{"compound": "Ga₂CaSe₂Br₂", "space_group": "No. 156", "method": "rev-vdW-DF2", "formation energy per atom [eV atom⁻¹]": -1.19}
{"compound": "CuP2", "space_group": "P21/c", "method": "r2SCAN, of the electrons alone, at long wavelengths", "refraction index": 3.810, "optical birefringence": 0.157}
{"compound": "AlGaAcH", "space_group": "No. 156", "method": "DFT (r2SCAN)", "volume per atom [Å³/atom]": 19.9}
{"compound": "YCI", "space_group": "No. 12", "method": "r2SCAN+D4", "volume per atom [Å³/atom]": 24.9, "measured": "volume 24.03 Å³/atom (diffraction)"}
{"compound": "Be₂₂Hf₆B", "space_group": "No. 225", "method": "DFT (r2SCAN)", "remark": "the magnetic order is undecided", "net spin moment [μB/atom]": 0.08}
{"compound": "CuBe2AlTe4", "space_group": "I-4", "method": "r2SCAN+rVV10", "crystal density [g/cc]": 5.22, "energy relative to the most stable decomposition products [meV per atom]": 11, "crystal binding energy relative to isolated atoms [eV atom⁻¹]": 3.63}
{"compound": "HgAs₂", "space_group": "No. 194", "method": "HSE06+D3", "net spin moment [μB/atom]": 0.00}
{"compound": "PbGe₂S₄", "space_group": "No. 40", "method": "DFT (r2SCAN)", "ion-clamped dielectric constant": 7.92}
{"compound": "InLi₂NaP₂", "space_group": "No. 122", "method": "DD-r2SCANH with spin-orbit coupling", "calculated bandgap [eV]": 2.33}
{"compound": "CdK₂Cs₂P₂", "space_group": "No. 166", "method": "r2SCAN+rVV10", "net spin moment [μB/atom]": 0.00}
{"compound": "Na₂S", "space_group": "No. 186", "method": "r2SCAN+rVV10", "formation energy per atom [eV atom⁻¹]": -1.19, "measured": "Na2S (Fm-3m): formation enthalpy -364.8 kJ/mol (298 K)"}
{"compound": "Ti₄O₅", "space_group": "No. 87", "method": "r2SCAN+rVV10", "formation energy per atom [eV atom⁻¹]": -3.01}